DFT results

* orthorhombic IrGe (Pnma): LAK (remark: doubtful) refractive index n (λ = 589 nm) 3.570
* tetragonal YAuCd (P4/mmm): PBEsol volume per atom 21.5 Å3/atom
* hexagonal close-packed Al: rSCAN D(E) averaged from about 0.4 eV below to about 0.4 eV above E_F 0.391 states/eV per atom
* LaCo (P63/mmc): r2SCAN (remark: doubtful) magnetic moment 0.26 μ_B/atom
* tetragonal SiGeO4 (I-4), 3/3 superlattice: MS0 average electron effective mass 0.69 m_0
* tetragonal FeCoNi2 (P4/mmm): RPA@PBEsol (remark: doubtful: it includes the strain energy of another functional's geometry) formation energy from the elements -0.07 eV per atom
* Na2SrS2 (P-3m1): r2SCAN calculated band gap 3.59 eV
* Sc6Ru4FeCo (P4/mmm), 1 + 1 superlattice: r2SCAN (remark: doubtful) D(E) averaged from about 0.4 eV below to about 0.4 eV above E_F 0.704 states/eV per atom
* cubic HfTiCr4 (F-43m), 1/1 superlattice: PBEsol D(E) averaged from about 0.4 eV below to about 0.4 eV above E_F 0.688 states/eV per atom, Voigt–Reuss–Hill shear modulus 73.00 GPa, Young's modulus E in the Hill approximation 196.2 GPa, highest Γ-point phonon frequency of the simulation cell 390.8 cm^-1, Hill-averaged Poisson ratio 0.344, speed of sound (longitudinal, polycrystalline) 5.905 km/s
* Mn4Fe2Pb3Ge3 (Pmma), 2 + 2 superlattice: HSE06 magnetic moment 1.53 μ_B/atom
* TiMoS2Te2 (P3m1): rVV10 D(E) averaged from about 0.4 eV below to about 0.4 eV above E_F 0.470 states/eV per atom
* monoclinic Nb4Se3S3 (Pm), 1/1 superlattice: HSE06 (remark: doubtful: the cell's symmetry or starting geometry may have kept it from a lower structure) D(E) averaged from about 0.4 eV below to about 0.4 eV above E_F 0.326 states/eV per atom
* AlGaSnBi2 (P4/mmm), 2 + 2 superlattice: PET-OMAD-S (machine-learned potential) formation energy from the elements 0.13 eV per atom
* Rb2SrCaP2 (P-4m2): PET-OMat-S (machine-learned potential) Voigt–Reuss–Hill shear modulus 9.27 GPa, Young's modulus E in the Hill approximation 24.24 GPa, elastic modulus C11 40.49 GPa, elastic modulus C12 7.45 GPa, elastic modulus C13 14.19 GPa, elastic modulus C33 36.46 GPa
* CoAgPtNiAl4 (Pmmm), 1 + 1 superlattice: PBEsol+DMFT maximum long-time d-shell magnetic moment in the paramagnetic phase 0.328 μB, largest instantaneous d-shell moment m_inst 1.318 μB, quasiparticle mass renormalization 1.343
* hexagonal SrO (P63/mmc): WC volume per atom 16.5 Å3/atom [measured: SrO (Fm-3m): volume 17.18 Å³/atom (diffraction)]